DFT results

- tetragonal Pb$_2$Ru (P4$_2$/mnm): hybrid DFT (HSE06) volume per atom 26 Å^3/atom
- tetragonal MnRh$_2$Sb (I4/mmm), (100) surface, 4.1 Å thick film: hybrid DFT (HSE06) electronic DOS in a window of about ±0.2 eV centered on the Fermi energy 0.396 states/eV per atom, spin polarisation near the Fermi level -2.75 %, highest spin moment of any atom 4.511 Bohr magnetons
- orthorhombic AlCuHg$_2$Se$_4$ (Pmn2$_1$): DFT (r2SCAN) (remark: doubtful: the gap is so narrow that the bands may be inverted) electron effective mass m* 0.04 m0
- layered perovskite O$_4$Sr$_2$V: MACE-MPA-0 (machine-learned potential) volume per atom 14 Å^3/atom; vs experimental value: volume = 13.22 Å³/atom (diffraction)